Formula & Space group & observed & Functional & Mean atomic volume [Å3/atom] \\
\hline
NiBr2 & R-3m & volume 24.21 Å³/atom (diffraction) & DFT (LDA) & 21.3 \\
Au$_{3}$Cu$_{3}$In$_{2}$Sn & No. 156 & - & PET-OMAD-S (machine-learned potential) & 18.2 \\
Cd4Se3Te & Amm2 & - & PET-OMat-S (machine-learned potential) & 31.5 \\
CaZn$_{2}$Sb$_{2}$ & No. 164 & volume 25.50 Å³/atom (diffraction) & DFT-PBE & 26.2 \\
NiCu & No. 129 & - & DFT-PBEsol & 10.9 \\
fluorite-type cobalt disilicide & No. 225 & volume 12.87 Å³/atom (diffraction) & DFT-PBEsol & 12.5 \\
WMo & Cmme & - & DFT-PBEsol & 15.5 \\
Ba$_{2}$H$_{3}$NO$_{6}$ & No. 189 & volume 13.09 Å³/atom (150 K, diffraction) & PBE+D3 & 13.3 \\
Heusler Co$_{2}$ZnGe & - & - & DFT (LDA) & 11.0 \\
SrCa$_{2}$F$_{6}$ & No. 71 & - & PET-MAD-S 1.6+D3(BJ) (machine-learned potential) & 14.2 \\
Cd$_{2}$HgZn$_{2}$S$_{5}$ & No. 160 & - & DFT (r2SCAN) & 23.1 \\
AuSbO4 & C2/c & - & DFT-PBE & 17.4 \\